Task: estimate the r2SCAN+rVV10 result for SiC (silicon carbide) (P-6m2).
Answer: formation energy -0.2 eV per atom
Measurements on SiC (β, cubic, F-43m) find a formation enthalpy of -65.3 kJ/mol (298 K).

Q: What does r2SCAN+rVV10 give for ScRh(BO$_{3}$)$_{2}$ (R-3)?
A: The formation energy is -2.5 eV per atom.

Q: What does r2SCAN+rVV10 give for PbGe2Se3 (Cmc21)?
A: The formation energy is -0.3 eV per atom.

Task: estimate the r2SCAN+rVV10 result for cubic elpasolite CLLB.
Answer: formation energy -2.1 eV per atom

Q: What does r2SCAN+rVV10 give for Al$_{2}$Ge$_{2}$Te$_{5}$ (P-3m1)?
A: The formation energy is -0.3 eV per atom.

Task: estimate the r2SCAN result for monoclinic double perovskite Sr$_{2}$HoSbO$_{6}$.
Answer: formation energy -3.0 eV per atom

Task: estimate the r2SCAN result for NaMgCd$_{3}$P$_{3}$ (Cm).
Answer: formation energy -0.4 eV per atom

Q: What does r2SCAN give for CaCuAl (P-6m2)?
A: The formation energy is -0.2 eV per atom.

Task: estimate the r2SCAN+rVV10 result for Ti4Au3Cd5 (P4/mmm).
Answer: formation energy -0.2 eV per atom

Task: estimate the r2SCAN result for Li$_{2}$PdSn$_{2}$ (I4$_{1}$/amd).
Answer: formation energy -0.5 eV per atom

Task: estimate the r2SCAN result for Rb$_{4}$HgAs$_{2}$ (R-3m).
Answer: formation energy -0.5 eV per atom

Task: estimate the r2SCAN+rVV10 result for Zn$_{2}$GaTe$_{2}$Cl$_{3}$ (Cm).
Answer: formation energy -0.9 eV per atom

Task: estimate the r2SCAN+rVV10 result for CsPO3 (P21/c).
Answer: formation energy -2.5 eV per atom
In experiments on it, the formation enthalpy is -1241 kJ/mol (298.15 K, National Bureau of Standards evaluation).

Q: What does r2SCAN give for LiTmO2 (Pnma)?
A: The formation energy is -3.3 eV per atom.

Task: estimate the r2SCAN+rVV10 result for K$_{3}$NbO$_{2}$Br$_{4}$ (Amm2).
Answer: formation energy -2.1 eV per atom

Task: estimate the rev-vdW-DF2 result for LuOCl (R-3m).
Answer: formation energy -3.2 eV per atom
Experimentally, it has a formation enthalpy of -976.9 kJ/mol (powder, average of published experimental values).

Q: What does r2SCAN give for CrOsAs$_{4}$ (P2/m)?
A: The formation energy is -0.2 eV per atom.

Task: estimate the r2SCAN+rVV10 result for VO(AsO4) (P4/n).
Answer: formation energy -1.9 eV per atom

Q: What does PBE give for CaSiBr (P-3m1)?
A: The formation energy is -1.2 eV per atom.

Q: What does r2SCAN+rVV10 give for K$_{2}$TeSe$_{2}$ (Immm)?
A: The formation energy is -1.0 eV per atom.

Q: What does r2SCAN give for GeSi$_{2}$O$_{6}$ (P2$_{1}$)?
A: The formation energy is -2.6 eV per atom.

Task: estimate the r2SCAN result for LiCaAl (Pnma).
Answer: formation energy -0.2 eV per atom

Task: estimate the r2SCAN result for Tl$_{2}$MoSe$_{4}$ (I-42m).
Answer: formation energy -0.5 eV per atom

Task: estimate the r2SCAN+rVV10 result for SrPt (Cmcm).
Answer: formation energy -0.8 eV per atom

Q: What does PBE give for Zr$_{4}$CN$_{2}$S$_{2}$ (R-3m)?
A: The formation energy is -1.5 eV per atom.

Q: What does r2SCAN+rVV10 give for KTlTe2 (I4/mcm)?
A: The formation energy is -0.7 eV per atom.

Task: estimate the r2SCAN+rVV10 result for Sc$_{2}$SbTe$_{2}$ (R-3m).
Answer: formation energy -1.1 eV per atom

Task: estimate the r2SCAN result for La2CF (P-3m1).
Answer: formation energy -1.7 eV per atom

Q: What does r2SCAN give for Na$_{5}$Li$_{2}$Hg (P4/nmm)?
A: The formation energy is -0.1 eV per atom.

Task: estimate the r2SCAN+rVV10 result for LiTl$_{2}$TaTe$_{4}$ (I-42m).
Answer: formation energy -0.5 eV per atom

Task: estimate the r2SCAN result for Rb$_{2}$SrP$_{2}$O$_{7}$ (C2/c).
Answer: formation energy -2.7 eV per atom

Q: What does PBE give for Th$_{2}$PaPt$_{4}$ (I-42d)?
A: The formation energy is -1.1 eV per atom.